DFT results

[r2SCAN+SOC] TiSc3O (space group Pm-3m, cubic) (remark: not the ground state): density of states within about 0.2 eV of the Fermi level = 0.868 states/eV per atom, largest orbital moment on one atom, in size = 0.016 μB
[DFT (r2SCAN)] Co2Np (space group Fd-3m, cubic), (001) plane strained biaxially by +1.5% (remark: doubtful): calculated band gap = 0.0 eV
[hybrid DFT (HSE06)] Al3Cu2Rh (space group P-3m1, trigonal): calculated band gap = 0.0 eV
[WC] Na2BrI (space group Imma, orthorhombic) (remark: doubtful: it includes the strain energy of another functional's geometry): energy relative to the R-3m order = 6.516 meV/atom
[DFT (PBEsol)] Al5Ir2NiCo2 (space group P-1, triclinic): volume = 12 Å³ per atom
[DFT (PBEsol)] AgCo7 (space group Fmm2, orthorhombic), (001) plane strained biaxially by +1%: net magnetic moment = 1.4 μB per atom
[vdW-DF3-opt2] AgCo2Hf2 (space group P4/mbm, tetragonal): density of states within about 0.2 eV of the Fermi level = 0.885 states/eV per atom
[MS2] Pd3Ca2As (space group R-3m, rhombohedral): density of states within about 0.2 eV of the Fermi level = 0.427 states/eV per atom
[DFT (r2SCAN)] Ga6Al2P2Sb5As (space group Cm, monoclinic): density = 4.883 g/cm³, mean distance to the nearest neighbour = 2.481 Å, lattice constant a = 13.75 Å, lattice constant b = 8.337 Å, lattice constant c = 9.974 Å, β of the conventional cell = 133.6 °
[DFT (r2SCAN)] W2Nb4Si3Ge (space group Imma, orthorhombic): formation energy = -0.5 eV per atom
[rev-vdW-DF2] SbGa3Se6 (space group P21/m): hole mass (harmonic mean over directions) = 0.539 m_e
[SCAN+rVV10] GeAs4STe6 (space group P-3m1, trigonal), (0001) plane strained biaxially by +1%: volume = 27 Å³ per atom
[DFT (r2SCAN)] ZnRu3Mn2 (space group P-3m1, trigonal) (remark: doubtful): formation energy = -0.1 eV per atom
[SevenNet-l3i5 (machine-learned potential)] Pt4AgZn3 (space group I4/mmm): volume = 15 Å³ per atom
[DFT (r2SCAN)] V3NbFe2 (space group P4/mmm) (remark: doubtful): density = 7.135 g/cm³, mean distance to the nearest neighbour = 2.596 Å, lattice constant a = 3.013 Å, lattice constant c = 9.162 Å, mean distance from the V site to its first shell of neighbours = 2.577 Å
[rev-vdW-DF2] MnTe2 (space group Cmce, orthorhombic): calculated band gap = 0.0 eV
[GAM] In3CuPt2La3 (space group P-62m, hexagonal): volume = 25 Å³ per atom
[HSE12s] GaPtIrFe (space group F-43m, cubic), cell parameters taken from FeIrNiGa: calculated band gap = 0.0 eV
[mTASK] Zr3TiC2Sn2 (space group P3m1), +1.2% uniaxial strain along [11-20]: density of states within about 0.2 eV of the Fermi level = 0.379 states/eV per atom
[PET-OMat-S (machine-learned potential)] InB4Sb5 (space group Imm2, orthorhombic) (remark: without LO-TO splitting): highest zone-center phonon frequency = 568 cm⁻¹
[DFT (LDA)] Ni4MnY2Sb3 (space group P-4m2, tetragonal): net magnetic moment = 0.4 μB per atom
[DFT (r2SCAN)] C40 MoSi2, (10-10) plane strained biaxially by +1.6%: energy relative to the unstrained cell = 10.57 meV/atom, mean in-plane stress, positive in tension = 7.870 GPa
[hybrid DFT (HSE06)] γ-Si3N4 (space group Fd-3m, cubic), under biaxial strain of +3% in the (111) plane, other dimensions fixed: calculated band gap = 4.1 eV [experiment: unstrained Si3N4 (Fd-3m): band gap = 5.05 eV]
[DFT (r2SCAN)] BiNb2TaO10 (space group Cm, monoclinic), under 8 GPa pressure: lattice constant a = 7.582 Å, lattice constant b = 7.406 Å, lattice constant c = 7.351 Å, density = 6.878 g/cm³, mean distance to the nearest neighbour = 1.914 Å
[SCAN] CsMnSb (space group P4/nmm), on the lattice of RbMnSb: net magnetic moment = 0.0 μB per atom
[hybrid DFT (HSE06)] Nb2GaAlO8 (space group Cm, monoclinic), +1% [001] uniaxial strain, lateral dimensions fixed: calculated smallest direct gap = 5.359 eV
[DFT (r2SCAN)] Na2AuCoO4 (space group Pm), +2% biaxial strain in the (100) plane: largest spin moment on one atom = 1.682 μB
[PET-OMat-S (machine-learned potential)] Ga4P3Bi (space group I-42m, tetragonal): bulk modulus = 60 GPa
[DFT (PBEsol)] Ni2Ru6Sc3Lu (space group R3m, rhombohedral): volume = 15 Å³ per atom
[GLLB-SC] Be3Cd5S7Te (space group Cm, monoclinic): hole mass (harmonic mean over directions) = 0.607 m_e
[DFT (r2SCAN)] Mg2CuAlS4 (space group I-42m): elastic constant C33 = 98.08 GPa, elastic constant C44 = 35.42 GPa, Poisson's ratio (Hill average) = 0.334, longitudinal speed of sound in a polycrystal = 6.275 km/s, transverse speed of sound in a polycrystal = 3.136 km/s, elastic Debye temperature = 383.3 K
[hybrid DFT (HSE06)] Cu4KRbCl4I2 (space group Pm, monoclinic), (100) plane strained biaxially by +1.5%: volume = 29 Å³ per atom